Zn3S2Se [Imm2, No. 44], (100) surface, 7.6-Å-thick slab / LDA / calculated smallest direct gap 2.259 eV
zincblende GaBi [F-43m, No. 216], (110) surface, 13.4-Å-thick slab / r2SCAN (remark: doubtful: the gap is so narrow that the bands may be crossed or inverted) / calculated smallest direct gap 0.043 eV
MgInAlO4 [R3m, No. 160], (11-20) surface, 5.0-Å-thick slab / PBE0 / calculated smallest direct gap 3.832 eV
columbite TiO2, (100) surface, 4.5-Å-thick slab / PBE0 / calculated smallest direct gap 5.541 eV; vs observed: bulk TiO2 (anatase, I41/amd): smallest direct gap 3.5 eV
B1 ScN, (110) surface, 16.0-Å-thick slab / PBE (remark: doubtful: the gap is so narrow that the bands may be crossed or inverted) / calculated smallest direct gap 0.570 eV; vs observed: bulk ScN (rock-salt, Fm-3m): smallest direct gap 2.1 eV
BN [P-6m2], sheet, 3 layers / LDA / calculated smallest direct gap 4.440 eV; vs observed: BN (hexagonal (layered), P63/mmc): smallest direct gap 6.42 eV (film, 300 K, photocurrent excitation spectroscopy)
Si2CGe [Pmn21, No. 31], (100) surface, 10.1-Å-thick slab / PBEsol / calculated smallest direct gap 0.688 eV
1T-HfS2 [P-3m1, No. 164], two-dimensional crystal, 4L / PBEsol / calculated smallest direct gap 1.785 eV